Simulation summary

When Hf$_3$SiO$_8$ (Immm) (-1.5% biaxial strain in the (100) plane) is calculated with PBEsol, the computed minimum direct band gap is 2.706 eV. We ran LDA on HfPtSe$_4$ (P2/m) (remark: doubtful: the gap is so narrow that the bands may be crossed or inverted) and found that its computed minimum direct band gap is 0.494 eV. We ran HSE06@PBE on GeSi$_2$O$_6$ (C222) (-1.5% biaxial strain in the (001) plane, other dimensions held) and found that its computed minimum direct band gap is 6.581 eV. When NaCa2LaTi4O12 (P-42m) (+1.6% biaxial strain in the (100) plane, other dimensions held) is calculated with HSE06+D3(BJ)-ATM, the computed minimum direct band gap is 3.265 eV. When ordered Sc$_{0.5}$Al$_{0.5}$N (Cm) (-1.5% uniaxial strain along [001]) is calculated with PBE, the computed minimum direct band gap is 2.601 eV. We ran PBE on HfSnO$_4$ (Pnc2) and found that its computed minimum direct band gap is 2.794 eV. We ran HSEsol on GaBP$_2$ (P$\bar{4}$m2) and found that its computed minimum direct band gap is 1.434 eV. When ordered NaTa$_{0.5}$Nb$_{0.5}$O$_3$ (P4/mmm) is calculated with PW91, the computed minimum direct band gap is 1.957 eV. We ran HSEsol on Sn3PtS8 (P-3m1) and found that its computed minimum direct band gap is 2.014 eV. When Mg3PAs (Pmm2) is calculated with r2SCAN+D3(BJ), the computed minimum direct band gap is 1.711 eV. We ran HSE06@PBE on Hf$_3$S$_4$Se$_2$ (P$\bar{3}$m1) and found that its computed minimum direct band gap is 2.302 eV. We ran PBEsol on BaCu$_2$S$_2$ (I4/mmm) (-1% uniaxial strain along [100]) and found that its computed minimum direct band gap is 0.340 eV. As measured, unstrained BaCu2S2 (α, Pnma) has a band gap of 2.3 eV. We ran HSE06 on ordered Ga$_{0.5}$Al$_{0.5}$P$_{0.5}$Sb$_{0.5}$ (R3m) (+1.5% biaxial strain in the (10-10) plane) (remark: doubtful: the step to a band edge, which was taken from another method's bands, may not hold here) and found that its computed minimum direct band gap is 0.913 eV. We ran HSE06@PBE on BiGaO$_3$ (P6$_3$/mmc) (at 3 GPa) and found that its computed minimum direct band gap is 3.009 eV. We ran HSE06@PBE on ordered Ga$_{0.2}$Al$_{0.8}$P (Imm2) and found that its computed minimum direct band gap is 2.340 eV. When ordered W$_{0.5}$Mo$_{0.5}$Te$_2$ (P$\bar{6}$m2) (-0.8% biaxial strain in the (0001) plane) is calculated with GLLB-SC, the computed minimum direct band gap is 1.286 eV. When Na6O2BrI (P4/mmm) is calculated with PBE+D3(BJ), the computed minimum direct band gap is 2.118 eV. When TiSi$_2$O$_6$ (C222) (at 3 GPa) is calculated with HSE06, the computed minimum direct band gap is 6.031 eV. When ordered KCl$_{0.5}$Br$_{0.5}$ (R$\bar{3}$m) is calculated with HSE06@PBE, the computed minimum direct band gap is 5.614 eV. When LuGaO3 (P63/mmc) (+0.5% biaxial strain in the (0001) plane) is calculated with HSE06@PBE, the computed minimum direct band gap is 4.730 eV. We ran GW (G0W0 from PBE) on ordered Cd$_{0.5}$Zn$_{0.5}$Se (P3m1) (+1% biaxial strain in the (0001) plane) and found that its computed minimum direct band gap is 1.583 eV. As measured, unstrained Cd0.5Zn0.5Se (alloy, F-43m) has a band gap of 2.1 eV (experimental value quoted from Adachi's 2009 compilation). We ran PBEsol0 on GaInO3 (R-3) and found that its computed minimum direct band gap is 4.187 eV. As measured, GaInO3 (β-Ga2O3 type, C2/m) has a band gap of 3.3 eV (approximate). We ran PBEsol on TiGe$_2$O$_6$ (C222) and found that its computed minimum direct band gap is 4.166 eV. When a 2D form of GaS is calculated with HSE06@PBE, the computed minimum direct band gap is 3.865 eV.